- rhombohedral Ba2In2MnO6 [R-3m, No. 166]: LDA net moment 0.27 μB per atom
- monoclinic CdHfO7Si2 [C2, No. 5]: r2SCAN energy of formation -3.01 eV per atom
- monoclinic Hf2MoS2SnTe6 [P2/m, No. 10]: r2SCAN+rVV10 density 6.681 g/cm³, mean distance to the nearest neighbour 2.682 Å, lattice constant a 9.361 Å, lattice constant b 3.853 Å, lattice constant c 9.658 Å, β of the conventional cell 90.70 °
- cubic AlIr4Nb [F-43m, No. 216]: PET-OMat-S (machine-learned potential) energy of formation -0.11 eV per atom
- monoclinic Cu3In2 [C2/m, No. 12]: r2SCAN density 8.692 g/cm³, mean distance to the nearest neighbour 2.577 Å, lattice constant a 9.552 Å, lattice constant b 3.080 Å, lattice constant c 11.15 Å, β of the conventional cell 101.7 °
- monoclinic HfO5PbSi [C2/c, No. 15], (100) in-plane biaxial strain of +0.75%: r2SCAN longest distance from O to its first shell of neighbours 2.008 Å, strain normal to the (100) plane -0.333 %
- orthorhombic CdO3Si [Pmma, No. 51]: rev-vdW-DF2 calculated smallest direct gap 1.908 eV [experimental value: CdO3Si (P21/c): band gap = 5.1 eV (powder, 10 K, synchrotron UV-VUV luminescence excitation edge)]
- orthorhombic GeSeTe3Zr [Cmc21, No. 36]: r2SCAN+D3(BJ) calculated band gap 0.62 eV
- tetragonal ordered GaAs0.75Sb0.25 [P-4m2, No. 115]: r2SCAN elastic Debye temperature 322.3 K
- cubic AlFe2Ti [Fm-3m, No. 225]: r2SCAN+SOC calculated band gap 0.00 eV
- tetragonal O6PbSn2Zr [P4mm, No. 99], under 5 GPa pressure: HSE06 change in volume -3.157 %
- hexagonal BrCl2Cs3 [P-6m2, No. 187], +1.6% uniaxial deformation along [0001], cell otherwise fixed: rSCAN (remark: doubtful) hole mass (harmonic mean over directions) 4.108 m_e
- ZrAl3-type Pd3In [I4/mmm], +0.5% uniaxial strain along [001]: PBEsol energy relative to the unstrained cell 0.072 meV/atom, uniaxial stress, positive in tension 0.342 GPa
- orthorhombic Au2I4NaTl [I222, No. 23]: PET-OMAD-S (machine-learned potential) (remark: doubtful: it relaxed to a cell whose proportions differ from the given one's by over 8%) lowest optical phonon at the zone centre (negative if imaginary) 24.85 cm⁻¹
- cubic Cr3Ge [Pm-3n, No. 223]: r2SCAN density of states within about 0.2 eV of the Fermi level 0.717 states/eV per atom
- Mn3Ge [Pm-3m], +3% shear strain between [001] and [110]: SevenNet-l3i5 (machine-learned potential) energy relative to the unstrained cell 3.334 meV/atom, shear stress 2.906 GPa